Simulation summary

r²SCAN predicts that Sc₂YN₃ (scandium yttrium nitride) in Immm, #71 has a calculated bandgap of 0.4 eV.
revTPSS gives In₂SbBi in P4mm, #99 a calculated bandgap of 0.0 eV.
PBE gives InAlP₂ (indium aluminum phosphide) in P3m1, #156 a calculated bandgap of 1.5 eV. Measurements on Al0.5In0.5P (alloy, F-43m) find a smallest direct gap of 2.69 eV (film, 5 K).
HSE06 gives NbCrPbSrO₆ in F-43m, #216 (-2.25% biaxial strain in the (001) plane) a calculated bandgap of 3.0 eV.